In2PAs (space group P-4m2)
functional: PBE+D2
remark: doubtful: it includes the strain energy of another functional's geometry
energy per atom referenced to the R-3m structure: -70.05 meV atom⁻¹

In2AlPAs2 (space group Cm)
functional: GGA-PBE
distance from aluminum to the closest atom in its first coordination shell: 2.378 angstrom
longest Al bond length in the first coordination shell: 2.510 angstrom

Au2PdAg (space group F-43m)
functional: PET-OMat-S (machine-learned potential)
average volume per atom: 17.3 Å³/atom

CaZn3O4 (space group Amm2), (010)-plane biaxial strain: -1%
functional: r²SCAN
E(ε) − E(0): 1.687 meV atom⁻¹
avg. in-plane stress (+ = tension): -1.942 GPa

Ta2O5 (space group Pmmn), ε_[010] = +0.75%, uniaxial
functional: GGA-PBEsol
a: 3.829 angstrom
b-axis length: 13.11 angstrom
unit-cell edge length c: 3.866 angstrom
volumetric mass density: 7.560 g/cm^3
mean NN distance: 1.935 angstrom
distance from tantalum to the closest atom in its first coordination shell: 1.909 angstrom
measured: unstrained Ta2O5 (phase not stated): density 8.2 g/cm³ (printed as specific gravity)

LuNbSe6, sheet
functional: LDA
enthalpy of formation: -0.84 eV per atom

wurtzite BN, ε_[1-100] = -2.4%, uniaxial
functional: HSE06@PBE
calculated band gap: 6.41 eV
measured: unstrained BN (phase not stated): band gap 6.4 eV (300 K, indirect)

Cs2PbGeO4 (space group C2)
functional: LDA
remark: doubtful: it includes the strain energy of another functional's geometry
enthalpy of formation: -1.76 eV per atom

WMoN2 (space group P3m1)
functional: GGA-PBE
remark: doubtful: it includes the strain energy of another functional's geometry
enthalpy of formation: -0.29 eV per atom

ZrCo6Ge3Si3 (space group P-6m2)
functional: AM05
remark: doubtful: it includes the strain energy of another functional's geometry
enthalpy of formation: -0.60 eV per atom

Ti2N2O (space group I4/mmm)
functional: GGA-PBEsol
remark: doubtful
electron band mass: 0.23 m0

GeSiN2O (space group P21)
functional: LDA
calculated band gap: 3.96 eV

FeZnTe2 (space group R3m)
functional: SevenNet-0 (machine-learned potential)
remark: not the ground state
enthalpy of formation: -0.14 eV per atom

MgCdW2O8 (space group P2)
functional: CHGNet 0.3.0 (machine-learned potential)
bulk modulus: 106 GPa

ordered In0.75Ga0.25P (space group R3m), ε_[0001] = +1%, uniaxial
functional: GFN1-xTB (tight binding)
average volume per atom: 25.4 Å³/atom

ordered W0.25Mo0.75S2 (space group Pmm2), (010)-plane biaxial strain: +1.2%
functional: GFN1-xTB (tight binding)
remark: doubtful: it relaxed to a cell whose proportions differ from the given one's by over 8%
directionally averaged hole effective mass (harmonic mean): 0.892 m0
E(ε) − E(0): 3.092 meV atom⁻¹
avg. in-plane stress (+ = tension): 2.300 GPa

LiSrP (space group P-62m)
functional: GGA-PBEsol
enthalpy of formation: -0.99 eV per atom

Bi2Se (space group P-3m1), (10-10)-plane biaxial strain: +1.2%
functional: SevenNet-l3i5 (machine-learned potential)
E(ε) − E(0): 1.360 meV atom⁻¹
avg. in-plane stress (+ = tension): 0.554 GPa

W2Hf3C5 (space group I-4m2)
functional: r²SCAN
enthalpy of formation: -0.17 eV per atom

GaIn5N6 (space group P3m1)
functional: PET-MAD-S 1.6 (machine-learned potential)
average volume per atom: 14.9 Å³/atom

Mg2TiSn3O10 (space group Cm), +1.5% biaxial strain in the (001) plane
functional: LDA
longest O bond length in the first coordination shell: 2.225 angstrom
strain component in the direction normal to (001): -0.994 %

Cd2HgSTe2 (space group Imm2)
functional: GGA-PBEsol
average volume per atom: 31.0 Å³/atom

ordered LiTa0.5Nb0.5O3 (space group R3), at a pressure of 6 GPa
functional: GGA-PBEsol
directionally averaged hole effective mass (harmonic mean): 2.259 m0

ilmenite-type LiNbO3 (space group R-3), -1.2% biaxial strain in the (0001) plane
functional: PET-OMat-S (machine-learned potential)
E(ε) − E(0): 2.950 meV atom⁻¹
avg. in-plane stress (+ = tension): -3.451 GPa

ordered CsPbCl1.5Br1.5 (space group P-4m2), (001)-plane biaxial strain: +1%
functional: HSE06@PBE
calculated band gap: 2.25 eV
measured: unstrained CsPbCl1.5Br1.5 (alloy, Pnma): band gap 2.72 eV

Sn2CSe6 (space group C222)
functional: GGA-PBEsol
enthalpy of formation: 0.30 eV per atom

LaNiSi (space group I41md), (001)-plane biaxial strain: -4.5%
functional: r²SCAN
a: 4.000 angstrom
unit-cell edge length c: 14.63 angstrom
volumetric mass density: 6.406 g/cm^3
mean NN distance: 2.590 angstrom
distance from silicon to the closest atom in its first coordination shell: 2.354 angstrom
longest Si bond length in the first coordination shell: 2.416 angstrom
measured: unstrained LaNiSi (I41md): a = 4.18, c = 14.078 Å (powder XRD)

Cr2NF (space group R-3m)
functional: GGA-PBE
remark: doubtful
N(E) within ~0.2 eV of E_F: 0.891 states/eV per atom
average electron speed at the Fermi level: 2.159 10⁵ m/s

24R-SiC (space group R3m), -0.5% biaxial strain in the (0001) plane
functional: GFN1-xTB (tight binding)
electron band mass: 0.59 m0
measured: unstrained SiC (alpha, wurtzite, P63mc): electron mass 0.6 m_e (300 K)

InAgZr2O6 (space group I-42m)
functional: GGA-PBEsol
calculated E_g (direct): 1.128 eV

PdNi7Ge4Si4 (space group Pm), ε_[001] = -0.8%, uniaxial
functional: PET-MAD-S 1.6 (machine-learned potential)
E(ε) − E(0): 0.284 meV atom⁻¹
axial stress under uniaxial loading (tensile positive): -0.903 GPa

Hf2ZrGeO8 (space group Pm)
functional: HSE
calculated band gap: 4.53 eV